Computed values

DFT (PBEsol) run on monoclinic ordered Al₀.₈In₀.₂P₀.₆Sb₀.₄ in Cm, no. 8 finished: CBM effective mass = 0.36 m_0
non-SCC DFTB (tight binding) run on stishovite (silica) in P4₂/mnm, no. 136 finished: atomic volume = 7.5 Å³ per atom [expt.: volume = 7.77 Å³/atom (diffraction)]
PBE0 run on orthorhombic BaPbTi₂O₆ in Imm2, no. 44, substitutional Fe impurity at the Ti site, doped with 25% iron finished: calculated energy gap between occupied and unoccupied states = 1.656 eV, net μ_spin per cell = 4 μB, maximum spin magnetic moment on a single atom = 3.258 μB
DFT (PBE) run on (112̄0) trigonal Ga₃As₂Sb surface in P3m1, no. 156, 4.2 Å slab finished: specific surface energy = 0.38 J m-2
PBE0@PBE run on Si₅GeAs₃P₃, ultrathin sheet finished: IP = 6.30 eV
PET-OMat-S (machine-learned potential) run on KH in Fm-3m, (110) surface, 15.9 Å film finished: specific surface energy = 0.28 J m-2
DFT (PBE) run on Y2Sc2InN5 in I4/mmm finished: CBM effective mass = 0.26 m_0
DFT-LDA run on TiMo, (010) thin film, around 9 Å thick, {110} surface in the parent cubic setting finished: N(E) within ~0.2 eV of E_F = 1.127 states/eV per atom
HSE06@PBE run on Mg2PBr in R3m, (11-20) surface, 12.7 Å film finished: calculated minimum vertical band gap = 1.755 eV
vdW-DF2 run on MnSb in P63/mmc, (10-10) surface, 6.9 Å film (remark: doubtful: it includes the strain energy of another functional's geometry) finished: specific surface energy = 0.45 J m-2
PET-OMAD-S (machine-learned potential) run on t-zirconia, substitutional Y impurity at the Zr site, 1 in every 8 substituted finished: substitution energy E_sub = 1.77 eV
SevenNet-l3i5 (machine-learned potential) run on C14 Laves phase NbFe₂ in P6₃/mmc, no. 194 finished: atomic volume = 13.0 Å³ per atom
DFT (PBE) run on tetragonal MnCuInAl in P4mm, no. 99 (remark: without LO-TO splitting) finished: highest phonon wavenumber at q = 0 (without LO–TO splitting) = 285 1/cm
TPSS run on (112̄0) trigonal ordered In₀.₅Al₀.₅N surface in P3m1, no. 156, 9.8 Å slab finished: electron affinity = 4.03 eV
SCAN run on monoclinic Cu₃Se₂ in Cm, no. 8 (remark: doubtful) finished: N(E) within ~0.4 eV of E_F = 0.572 states/eV per atom
DFT (PBE) run on (010) monoclinic ordered HfSi₀.₅Sn₀.₅ surface in P2₁/m, no. 11, 3.9 Å slab finished: E_vac − E_F = 4.31 eV